Cu2PbO2 (C2/c), -2.25% (010) biaxial strain, out-of-plane dimension fixed; r2SCAN meta-GGA; average nearest-neighbor distance 1.922 Å; shortest center-to-vertex distance in the Pb coordination polyhedron 2.264 Å; longest center-to-vertex distance in the Pb coordination polyhedron 2.443 Å
zinc-blende gallium mononitride (F-43m); r²SCAN+D4; bulk modulus K 204 GPa; vs measured: GaN (hexagonal, P63mc): bulk modulus 194 GPa (Voigt average of measured single-crystal stiffnesses)
FeCo6Pt7 (P4/mmm); r2SCAN meta-GGA; net magnetic moment μ 1.3 μ_B/atom
ordered Sn0.5Si0.5S0.5Se1.5, two-dimensional (2D) nanosheet, in-plane strain: +2.4%, biaxial; DFT (PBEsol) (remark: doubtful); IP 5.9 eV
ordered PtGe0.5Si0.5 (Pmc21), +2% biaxial strain parallel to (001); DFT (PBE); DOS near EF (about ±0.2 eV) 0.274 states/eV per atom; total energy per atom referenced to zero strain 8.844 meV/atom; mean in-plane normal stress in the tension-positive convention 4.122 GPa
Pb3ZrTi2O9 (P4mm), +2% biaxial strain parallel to (001); DFT (PBEsol); strain perpendicular to the (001) plane -2.933 %
alpha2-trititanium aluminide; r2SCAN meta-GGA; unit cell dimension a 5.748 Å; c-axis length 4.630 Å; volumetric mass density 4.276 g/cm³; average nearest-neighbor distance 2.817 Å; vs measured: a = 5.73 Å (Ni3Sn type), density 4.2 g/cm³
ordered Ba0.5Sr0.5TiO3 (Fm-3m); HSE03; calculated VBM–CBM gap 2.9 eV; vs measured: Ba0.5Sr0.5TiO3 (alloy, Pm-3m): optical gap 3.96 eV (film)
mercury monobromide (HgBr) (I4/mmm); r²SCAN+D3(BJ); V/N 30 Å3/atom; vs measured: volume 30.00 Å³/atom (diffraction)
titanium orthosilicate (TiSiO4) (P2); DFT (PBE) (remark: doubtful); hole conductivity effective mass (directional harmonic mean) 2.333 mₑ
Ba2Mg2NiF10 (C2/m); PBE+U; net magnetic moment μ 0.1 μ_B/atom
orthorhombic LaScO3 (Pnma), +2% biaxial strain in the (001) plane; DFT (PBEsol); unit cell dimension a 5.889 Å; cell parameter along the b axis 8.208 Å; c-axis length 5.547 Å; volumetric mass density 5.745 g/cm³; average nearest-neighbor distance 2.157 Å; shortest center-to-vertex distance in the Sc coordination polyhedron 2.094 Å; vs measured: LaScO3 (Pnma): a = 5.794, b = 8.095, c = 5.678 Å (295 K, on the paper's own axes); unstrained LaScO3 (perovskite, Pnma): density 5.786 g/cm³ (from unit-cell volume)